[r²SCAN+rVV10] AlInMgS4 (space group P4_122): calculated band gap = 2.3 eV
[HSE06+D3] BaP2F12 (space group P-4m2): calculated band gap = 10.1 eV
[HSE06] CrSiTe3 (space group R-3): calculated band gap = 0.9 eV [experimental value: band gap 0.4 eV (layered rhombohedral R-3, single crystal, 300 K, UV-visible absorption)]
[HSE06] Al3SbP2 (space group Cmc2_1): calculated band gap = 2.2 eV
[r²SCAN+rVV10] TlCoTe2 (space group P-3m1): calculated band gap = 0.0 eV
[r²SCAN+rVV10] RbTi10O3N8 (space group R-3m): calculated band gap = 0.0 eV
[r²SCAN+rVV10] CaBiCoSc2I4 (space group R3m): calculated band gap = 0.9 eV
[HSE06] Sn2HfO6 (space group Pmma): calculated band gap = 3.1 eV
[r2SCAN] Zn8Pd24RhLu6Ba6 (space group Pm-3m): calculated band gap = 0.0 eV
[DD-r²SCANH with spin-orbit coupling] Ca3Ba3Li8Si4N12 (space group C2): calculated band gap = 3.7 eV
[HSE06] Sn3In2Mg3As8 (space group P-42m): calculated band gap = 0.4 eV
[HSE06] Hf2CsN3 (space group P-3m1): calculated band gap = 2.0 eV
[HSE06] Al4GaKO2N4 (space group I-4m2): calculated band gap = 4.9 eV
[HSE06] W3TeSe5 (space group R3m): calculated band gap = 1.2 eV
[HSE06] CdBa2O3 (space group Imm2): calculated band gap = 2.3 eV
[DD-r²SCANH with spin-orbit coupling] Sn6TiO8 (space group I-4): calculated band gap = 3.1 eV